With CAM-B3LYP, we obtain for a neutral vacant O site (site 3 of 8) in Mg3CdZn4O8 [No. 156] (cell size N_atoms = 48) a calculated widest gap near the Fermi level of 4.844 eV and a calculated gap between filled and empty levels of 4.844 eV.
With DD-PBE0, we obtain for a neutral N vacancy (site 8 of 8) in In6GaAlN8 [Pm] (32-atom cell) (remark: doubtful: the moment doesn't fit the electron count, so bands are partly filled on this k-mesh) a calculated widest gap near the Fermi level of 1.248 eV, a calculated gap between filled and empty levels of 0.000 eV, a net spin moment of the cell of 0.750 μB and a largest spin moment on one atom of 0.040 μB.
Experiment gives undoped GaN (wurtzite, P63mc) a band gap of 3.4 eV (at Γ). Calculations on substitutional Be on the Ga site in rock-salt gallium(III) nitride (1 out of 27) with DFT-HSE06 yield a calculated widest gap near the Fermi level of 2.040 eV and a calculated gap between filled and empty levels of 0.000 eV.
Calculations on Ga7P2As4Sb [R3m] with DFT-HSE06 yield a calculated widest gap near the Fermi level of 0.584 eV and a calculated gap between filled and empty levels of 0.584 eV.
Calculations on Mg2CdZnO4 [No. 121] with DFT-HSE06 yield a calculated widest gap near the Fermi level of 2.989 eV and a calculated gap between filled and empty levels of 2.989 eV.
Calculations on a neutral N vacancy (next to 5 Sc and 1 Y) in YSc2N3 [P21/m] (24-atom cell) with DFT-PBEsol yield a calculated widest gap near the Fermi level of 0.236 eV and a calculated gap between filled and empty levels of 0.000 eV.
With CAM-B3LYP, we obtain for substitutional Ge on the N site in PNF2 [No. 36] (1 out of 8) (remark: doubtful) a calculated widest gap near the Fermi level of 4.770 eV.
With DFT-HSE06, we obtain for substitutional As on the Si site in Ge11Si [No. 5] (1 out of 4) a calculated widest gap near the Fermi level of 0.701 eV and a calculated gap between filled and empty levels of 0.000 eV.
Experimentally, MgSe (zinc blende, F-43m) has a band gap of 4.05 eV (300 K). Calculations on B4 magnesium selenide with PBE0 yield a calculated widest gap near the Fermi level of 4.262 eV and a calculated gap between filled and empty levels of 4.262 eV.
With DFT (LDA), we obtain for NaFeAlH6 [P312] a calculated widest gap near the Fermi level of 1.018 eV and a calculated gap between filled and empty levels of 1.018 eV.
With DFT-PBEsol, we obtain for InAl2N3 [No. 146] a calculated widest gap near the Fermi level of 1.906 eV and a calculated gap between filled and empty levels of 1.906 eV.
With SCAN+rVV10, we obtain for substitutional Hf on the Sb site (site 2 of 2) in a sheet of Bi3InSb2Te9 (1 out of 4) a calculated widest gap near the Fermi level of 0.351 eV and a calculated gap between filled and empty levels of 0.000 eV.
Calculations on kesterite-type copper zinc tin sulfide with DFT-HSE06 yield a calculated widest gap near the Fermi level of 1.432 eV and a calculated gap between filled and empty levels of 1.432 eV.
With mBEEF, we obtain for Na16SbSe15 [No. 156] a calculated widest gap near the Fermi level of 0.325 eV and a calculated gap between filled and empty levels of 0.000 eV.
As measured, undoped ZnTiO3 (R-3) has a band gap of 3.1 eV. With r2SCANh, we obtain for a neutral O vacancy (2-fold site) in ZnTiO3 [P-1] (30-atom cell) a calculated widest gap near the Fermi level of 3.160 eV and a calculated gap between filled and empty levels of 3.160 eV.
Calculations on a neutral vacant Cd site (site 2 of 3) in MgCd3S3Se [No. 6] (cell size N_atoms = 32) with DFT-PBEsol yield a calculated widest gap near the Fermi level of 1.274 eV and a calculated gap between filled and empty levels of 1.274 eV.
Calculations on Cd2Zn4S5Se [No. 8] with MS0 yield a calculated widest gap near the Fermi level of 1.738 eV and a calculated gap between filled and empty levels of 1.738 eV.
Experiment gives In2Ga3N5 (alloy, P63mc) a band gap of 2.05 eV (film, optical transmission). With DFT-PBEsol, we obtain for In2Ga3N5 [No. 44] a calculated widest gap near the Fermi level of 0.519 eV and a calculated gap between filled and empty levels of 0.519 eV.
With DD-r2SCANH, we obtain for Na3Ca2BiO6 [No. 70] (remark: doubtful) a calculated widest gap near the Fermi level of 4.317 eV.
Calculations on substitutional As on the Bi site in tristrontium dibismuthide [No. 164] (1 out of 12) with r2SCAN0 yield a calculated widest gap near the Fermi level of 1.690 eV and a calculated gap between filled and empty levels of 1.690 eV.
With DFT-PBEsol, we obtain for substitutional Ca on the Mg site (next to 2 S and 4 Se) in Mg5S4Se [No. 139] (1 out of 25) a calculated widest gap near the Fermi level of 2.558 eV and a calculated gap between filled and empty levels of 2.558 eV.
Experimentally, BaTiO3 (P4mm) has a band gap of 3.2 eV. Calculations on BaTiO3 [P21/m] with DD-r2SCANH yield a calculated widest gap near the Fermi level of 6.752 eV and a calculated gap between filled and empty levels of 6.752 eV.
Calculations on the neutral Cl self-interstitial in cesium tetrachloroferrate(III) [No. 62] (cell size N_atoms = 24) with r2SCAN+rVV10 yield a calculated widest gap near the Fermi level of 0.808 eV and a calculated gap between filled and empty levels of 0.808 eV.
With DFT-HSE06, we obtain for substitutional Hf on the Y site in Y2CoS2Te2O14 [No. 2] (1 out of 4) (remark: doubtful) a calculated widest gap near the Fermi level of 2.461 eV.